First-principles data

formula, space group, case, theory, result, expt.
C20H14S2, "P2_1/c, No. 14", external pressure of 2 GPa, DD-RSH-CAM, calculated smallest direct gap 2.325 eV, -
AgScBaTe3, "Cmcm, No. 63", -, TASK, calculated smallest direct gap 1.209 eV, -
HfPbSe3, "Amm2, No. 38", -, DFT (r2SCAN), calculated smallest direct gap 1.396 eV, -
wurtzite indium arsenide, -, under uniaxial strain of +2% in the [0001] direction, hybrid DFT (HSE06), calculated smallest direct gap 0.334 eV, "InAs (wurtzite, P63mc): band gap 0.48 eV (nanostructure, 10 K, polarized photocurrent spectroscopy)"
Te2Se, "P6_3mc, No. 186", under uniaxial strain of -1.5% in the [0001] direction, HSE06+D3, "calculated smallest direct gap 0.888 eV; hole mass (harmonic mean over directions) 0.275 m_e; energy relative to the unstrained cell 0.487 meV/atom; uniaxial stress, positive in tension -0.306 GPa", -
LiBGeO4, "I-4, No. 82", (110) in-plane biaxial strain of +1%, GW (G0W0 from PBE), calculated smallest direct gap 7.760 eV, -
Hf2SnGeO8, I-4m2, +1.5% shear strain between [110] and [001], hybrid DFT (HSE06), calculated smallest direct gap 5.089 eV, -
NaNbO3, Pm-3m, at 4 GPa, hybrid DFT (HSE06), calculated smallest direct gap 3.900 eV, "NaNbO3 (Pbcm) at ambient pressure: smallest direct gap 4.45 eV (295 K, spectroscopic ellipsometry)"